Calculated properties

compound	symmetry	case	functional	result	experiment
triclinic Pb2B2O5	P1	-	r2SCAN+rVV10	net spin moment 0.00 μ_B/atom	-
rhombohedral GaZnAsS	R3m	-	HSE06	net spin moment 0.00 μ_B/atom	-
cubic GaAuLi2	F-43m	-	Ziman's formula (on r2SCAN's electron-phonon coupling, with PBEsol's spin-orbit correction)	(1/ρ)(dρ/dT) of the phonon-limited resistivity at 300 K in r2SCAN with any SOC correction 0.366 % per K	-
orthorhombic ZnSc2N	Cmcm	-	r2SCAN	London magnetic penetration depth of the defect-free crystal (r2SCAN plus any SOC correction) 78 nm; clean-limit coherence length (r2SCAN, with any SOC correction) 2742 nm; r2SCAN λ⟨ω²⟩ with spin-orbit correction where applied 418 meV²; logarithmic moment ω_log of the Eliashberg spectral function at the r2SCAN level, after any spin-orbit correction 24.6 meV	-
monoclinic Pt2Rh7	C2/m	-	rev-vdW-DF2	average volume per atom 14.2 Å³ per atom	-
orthorhombic SrLiAs	Pnma	-	vdW-DF-cx	net spin moment 0.00 μ_B/atom	-
Ag2ZnSiSe2S2	C2	-	r2SCAN	calculated density 4.94 g/cm^3; energy above the convex hull of competing phases 52 meV/atom; cohesion energy 3.36 eV per atom	-
monoclinic NbCsOBr4	C2	-	r2SCAN	effective mass of electrons 4.47 mₑ	-
orthorhombic InNiSc	Pmma	-	r2SCAN with the coupling to phonons	r2SCAN Sommerfeld coefficient 8.91 mJ/(mol K²)	-
monoclinic Ca2K3SbO6	C2/m	-	r2SCAN0	enthalpy of formation -2.25 eV per atom	-
NaBe4P3	R-3m	-	HSE06	computed smallest direct band-gap energy E_g,dir 2.69 eV; calculated density 2.20 g/cm^3; energy above the convex hull of competing phases 27 meV/atom	-
tetragonal BeAg2GeTe4	I-4	-	HSE06	computed smallest direct band-gap energy E_g,dir 1.20 eV	-
hexagonal Zn3Ag	P-6m2	-	r2SCAN	average volume per atom 15.0 Å³ per atom	-
tetragonal SnZn2SiP4	I-4	-	r2SCAN	lattice thermal conductivity along the a axis at 300 K from the Boltzmann transport equation with r2SCAN 28.68 W/(m K); b-axis κ_l at T = 300 K obtained by solving the BTE with the r²SCAN functional 28.68 W/(m K); κ_ph ∥ c (300 K, BTE, r2SCAN) 25.62 W/(m K); mean free path above which phonons carry half of the heat at 300 K (Boltzmann transport, r²SCAN) 490.7 nm; Tr(κ_L)/3 of the isotopically pure material at 300 K (BTE, r2SCAN functional) 29.15 W/(m K); four-phonon contribution to the total scattering rate of heat-carrying phonons at 300 K (BTE, r2SCAN) 8.1 %	-
Ag2Au3	P4/m	-	r2SCAN+rVV10	spin polarization of the current (negative for minority spin) 0.00 %; rms group velocity of electrons at the Fermi energy 12.37 10⁵ m/s; min. plasma freq. over all directions 7.72 eV; product of bulk resistivity and electron mean free path 10.4 10⁻¹⁶ Ω m²; minimum ρλ over the transport axes 10.2 10⁻¹⁶ Ω m²; resistivity scaling figure of merit ρ_0 × λ (worst axis) 10.9 10⁻¹⁶ Ω m²	-
monoclinic Ba2V3O9H	P21/m	-	harmonic phonons (r2SCAN+U, with PBEsol+U's Born charges)	softest zone-centre optic mode frequency (r²SCAN+U, negative when imaginary) 13 cm^-1; highest Γ-point phonon frequency without LO-TO splitting (r2SCAN+U) 3301 cm^-1; lowest phonon frequency at cell-doubling wave vectors (r2SCAN+U, negative if imaginary) -6 cm^-1; upper limit of the r²SCAN+U phonon spectrum 3330 cm^-1	-
orthorhombic Pb2Pd3P	Cmc21	-	the Boltzmann equation for a metal (on r2SCAN's electron-phonon coupling, with PBEsol's spin-orbit correction)	conduction-electron mean free path at 300 K calculated with r2SCAN plus any correction for spin-orbit interaction 7.0 nm; phonon-limited electrical resistivity at 300 K (r2SCAN, including any spin-orbit correction) 40.03 μΩ-cm; r2SCAN resistivity of a square wire of width 8 nm at 300 K, including any spin-orbit correction 60.7 μΩ-cm; Drude momentum relaxation time of electrons at 300 K in r2SCAN, with any spin-orbit coupling correction included 11.4 fs; resistivity along the most resistive direction divided by that along the least resistive (r²SCAN, any spin-orbit correction included) 1.18; phonon-limited resistivity at 300 K along the most conductive direction (r2SCAN, with any spin-orbit correction) 36.86 μΩ-cm	-
tetragonal BeMgTe2	I-42d	-	r2SCAN+rVV10	enthalpy of formation -0.71 eV per atom	-
orthorhombic AlPt2	Pmma	-	r2SCAN	enthalpy of formation -0.91 eV per atom	formation enthalpy -264 kJ/mol (quoted from the de Boer 1988 and Pretorius 1991 compilations)
hexagonal RuRe3Y2	P63/mmc	-	r2SCAN	calculated density 12.64 g/cm^3; energy above the convex hull of competing phases 3 meV/atom; cohesion energy 6.45 eV per atom; density of states at the Fermi energy 1.03 per eV per atom	-
orthorhombic SnSr2	Pnma	-	r2SCAN	lattice thermal conductivity along the a axis at 300 K from the Boltzmann transport equation with r2SCAN 1.02 W/(m K); b-axis κ_l at T = 300 K obtained by solving the BTE with the r²SCAN functional 1.08 W/(m K); κ_ph ∥ c (300 K, BTE, r2SCAN) 1.06 W/(m K); mean free path above which phonons carry half of the heat at 300 K (Boltzmann transport, r²SCAN) 11.5 nm; Tr(κ_L)/3 of the isotopically pure material at 300 K (BTE, r2SCAN functional) 1.06 W/(m K); four-phonon contribution to the total scattering rate of heat-carrying phonons at 300 K (BTE, r2SCAN) 9.0 %	-
orthorhombic cesium metatitanate	Cmcm	-	r2SCAN's bands fitted to HSE06's (with spin-orbit coupling)	band gap E_g used in the calculation (HSE06 including spin–orbit interaction, overlap counted as negative) 5.02 eV	-
orthorhombic Ta3O7F	Cmmm	-	r2SCAN	enthalpy of formation -3.16 eV per atom	-
orthorhombic WYN2	Pnma	(1 1 2) surface plane	r2SCAN+rVV10	work function Φ 3.95 eV	-